crystal	symmetry	case	theory	volume [Å^3/atom]	observed
hexagonal RbAgS	P-6m2	-	MS2	27.1	-
orthorhombic Ta$_{2}$WNbC$_{4}$	Cmmm	-	DFT-r2SCAN	10.9	-
cubic ScNbRu$_{4}$	F-43m	-	PET-OMat-S (machine-learned potential)	16.0	-
Co2TiSi2	I4/mmm	-	DFT-HSE06	12.4	-
cubic PtLiAgSb	F-43m	-	DFT-PBEsol	16.7	-
Fe2NiGa	F-43m	-	optB88-vdW	11.8	Fe2NiGa (Fm-3m): volume 12.07 Å³/atom (diffraction)
trigonal Ga$_{2}$AlPAs$_{2}$	P3m1	8 GPa	DFT-PBEsol	20.1	-
tetragonal YHfGe	P4/nmm	-	HISS+SOC	22.8	-